Computed values

compound, space group, case, theory, remark, result, expt.
ordered Ta₀.₅Nb₀.₅C, #156, -, GGA-PBEsol, doubtful: it includes the strain energy of another functional's geometry, total energy with respect to the P6̄m2 configuration with 33% unlike-atom pairs -0.660 meV/atom, -
ordered Cd₀.₅Zn₀.₅O, #156, (0001) plane strained biaxially by +1.5%, SevenNet-0+D3(BJ) (machine-learned potential), -, average volume per atom 14.5 Å³ per atom, -
Ga5Al3P4As4, Cm, -, SevenNet-l3i5+D3(BJ) (machine-learned potential), -, "Voigt–Reuss–Hill shear modulus 34.58 GPa; E_VRH 90.12 GPa; Poisson's ratio (Voigt–Reuss–Hill average) 0.303; empirically estimated Vickers hardness 5.222 GPa; speed of sound (longitudinal, polycrystalline) 5.427 km/s; v_t (polycrystal) 2.885 km/s", -
AlRu₂Ti, #123, -, PBE+SOC, -, DOS within ~0.2 eV of E_F 0.616 states/eV per atom; ⟨v_F⟩ 3.803 10⁵ m/s, -
fcc Cu, -, -, GGA-PBE, -, DOS within ~0.2 eV of E_F 0.304 states/eV per atom; ⟨v_F⟩ 10.89 10⁵ m/s; Voigt–Reuss–Hill shear modulus 50.89 GPa; E_VRH 136.1 GPa; elastic modulus C11 174.6 GPa; elastic modulus C12 122.2 GPa, "shear modulus = 44 GPa (fcc), Young's modulus = 117 GPa (bulk material), C11 = 168 GPa (single crystal, 300 K), C12 = 121 GPa (fcc, single crystal)"
SrPbBiTaO6, Amm2, Amm2 order with 0% unlike pairs, WC, doubtful: it includes the strain energy of another functional's geometry, total energy with respect to the Amm2 configuration with 100% unlike-atom pairs -4.636 meV/atom, -
Al₄GaIn₂P₇, #44, -, GGA-PBE, -, computed VBM–CBM gap 1.38 eV, -
Co₂Fe₃Ti, #65, (010) plane strained biaxially by -1%, EAM (force field), -, average volume per atom 12.0 Å³ per atom, -
SrCl₂, #58, -, HSE, -, computed min. direct gap 6.585 eV, SrCl2 (Fm-3m): band gap = 7.5 eV (Cl K and L2)
WLi₂O₄, #227, "biaxially strained by +2.4% in the (001) plane, cell otherwise fixed", SevenNet-l3i5 (machine-learned potential), -, strain energy 5.942 meV/atom; mean biaxial stress (tension positive) 3.208 GPa, -
BiCs₄SbCl₁₂, #164, -, HSE, -, computed VBM–CBM gap 1.20 eV, -
In2ScAlN4, Pm, on the lattice of In2GaAlN4, PET-OMat-S (machine-learned potential), -, minimum optical phonon frequency ω_min at the Γ point (imaginary modes negative) 92.75 cm^-1, -
ordered NaCl₀.₅I₀.₅, #166, -, MACE-MPA-0 (machine-learned potential), -, formation energy per atom -1.63 eV atom⁻¹, -
AlTa, #166, -, PET-MAD-S 1.6 (machine-learned potential), -, formation energy per atom -0.15 eV atom⁻¹, AlTa (phase not stated): formation enthalpy = -19.2 kcal/mol (298 K)
Ti3MoN2, Imm2, -, MS2, -, DOS within ~0.2 eV of E_F 0.680 states/eV per atom, -
NbHf₂ZrSi₄, #47, -, MACE-MPA-0 (machine-learned potential), -, average volume per atom 17.4 Å³ per atom, -
CSi₃, #156, -, GFN1-xTB (tight binding), without LO-TO splitting, highest-frequency Γ mode without LO–TO splitting 631 cm^-1, -
Cd2SnGeO6, R3, -, GGA-PBE, -, computed min. direct gap 0.874 eV, -
ordered Hf₀.₅Zr₀.₅O₂, #7, at 4 gigapascals, rVV10, -, average electron effective mass 1.41 m₀, -
ordered W₀.₇₅Mo₀.₂₅Se₂, #25, (010) plane strained biaxially by +2%, PBE+D3(BJ), -, unit-cell parameter a 3.343 Å; unit cell dimension b 12.66 Å; c 5.790 Å; crystallographic density D_x 8.669 g/cm3; mean distance to the closest neighbouring atom 2.544 Å; minimum distance from Mo to its nearest neighbors 2.541 Å, -
ordered Hf₀.₅Ti₀.₅O₂, #119, "biaxially strained by +1.5% in the (110) plane, cell otherwise fixed", DFT-LDA, -, mean distance to the closest neighbouring atom 1.982 Å; minimum distance from Ti to its nearest neighbors 1.969 Å; longest Ti–X distance (X = first-shell neighbor) 1.980 Å, -
Sn₂SbAuSe₅, #156, -, GGA-PBE, -, formation energy per atom -0.22 eV atom⁻¹, -
Au, #225, -, GGA-PBE, -, bulk modulus B_0 140 GPa, bulk modulus = 173.2 GPa (300 K)
Al₃Zr₃C₅, #194, (112̄0) plane strained biaxially by -2.4%, PET-OMat-S (machine-learned potential), -, strain energy 18.88 meV/atom; mean biaxial stress (tension positive) -10.60 GPa, -